Compound, Symmetry, System, Theory, Remark, Result, measured
Fe2CoGa, F-43m, -, PET-OMat-S (machine-learned potential), -, formation energy -0.14 eV/atom, -
tetragonal HgPdZr4, P4/mmm, -, PET-OMat-S (machine-learned potential), -, volume per atom 21.5 Å3/atom, -
PbGeO4, P-421m, -, PBEsol, -, lowest q = 0 optical phonon frequency ν_opt (minus sign if imaginary) 73.52 cm^-1, -
α-bismuth(III) oxide, -, "biaxial ε∥ = +1.6%, (001) plane", PBEsol, without LO-TO splitting, highest Γ-point phonon frequency 521 cm^-1, -
CuAu-ordered AlGaN2, -, 10 GPa, r²SCAN, -, lattice constant a 3.095 Å; c-axis lattice parameter 4.355 Å; theoretical density 4.963 g/cm3; mean nearest-neighbour distance 1.878 Å; minimum first-shell distance around N 1.863 Å; maximum first-shell bond length around nitrogen 1.922 Å, -
bulk Janus 3R-MoSSe, -, "biaxial ε∥ = -0.75%, (0001) plane", HSE06+D3(BJ), -, calculated energy band gap 1.38 eV, "MoSSe (Janus 1H monolayer, P3m1): optical gap 1.75 eV (monolayer, 77 K, photoluminescence)"
lucabindiite (KAs4O6Cl), -, -, vdW-DF3-opt2, -, volume per atom 17.9 Å3/atom, volume 17.68 Å³/atom (diffraction)
tetragonal zirconium tetrachloride, I-42m, 2 GPa, rVV10, -, volume per atom 26.7 Å3/atom, ZrCl4 (P2/c) at ambient pressure: volume 27.82 Å³/atom (diffraction)
cubic TlIrZrMg, F-43m, -, LDA, doubtful, average electronic part of the relative permittivity 22.20; long-wavelength refractive index n∞ averaged over polarisation directions 4.711, -
orthorhombic Zn5CaO6, C222, -, PET-OMAD-S (machine-learned potential), -, volume per atom 12.5 Å3/atom, -
hexagonal Sn2InNi3, P6/mmm, -, PET-OMat-S (machine-learned potential), -, elastic tensor component C44 51.39 GPa; Poisson's ratio from the Hill-averaged bulk and shear moduli 0.309; longitudinal acoustic velocity (polycrystalline average) 4.639 km/s; polycrystalline transverse sound velocity 2.440 km/s; Debye temperature ΘD from the average sound velocity 312.8 K, -
rhombohedral Pd3Mo, R-3m, -, HSE06, -, lowest q = 0 optical phonon frequency ν_opt (minus sign if imaginary) 68.03 cm^-1, -
tetragonal InLiHf2, P4/mmm, -, PET-OMat-S (machine-learned potential), without LO-TO splitting, highest Γ-point phonon frequency 424 cm^-1, -
tetragonal NiIr5, P4/mmm, "biaxial ε∥ = +1%, (110) plane", HSE06, -, volume per atom 13.6 Å3/atom, -
orthorhombic AgPdO2, Pmmm, "biaxial ε∥ = -1%, (001) plane", rev-vdW-DF2, -, calculated energy band gap 0.00 eV, -
chalcopyrite AgGaSe2, I-42d, at 1.5 GPa, HSE06, without LO-TO splitting, highest Γ-point phonon frequency 251 cm^-1, AgGaSe2 (I-42d) at ambient pressure: highest zone-centre phonon 252.1 cm⁻¹ (polarised infrared spectroscopy)